We ran rev-vdW-DF2 on Li2Zn2AlSb [No. 160] (+1% uniaxial strain along [0001]) and found that its DOS near EF (about ±0.2 eV) is 0.270 states/eV per atom.
We ran DFT-PBE on InGa2AlO6 [No. 8] (+1.5% biaxial strain in the (100) plane) and found that its cell volume per atom is 11.8 Å^3/atom.
We ran PBE+U on Li4EuLu3Sn4 [No. 186] and found that its cell volume per atom is 23.3 Å^3/atom.
As measured, PdSb2 (Pa-3) has a volume of 22.45 Å³/atom (diffraction). We ran PET-OMat-S (machine-learned potential) on palladium diantimonide [No. 15] and found that its cell volume per atom is 26.6 Å^3/atom.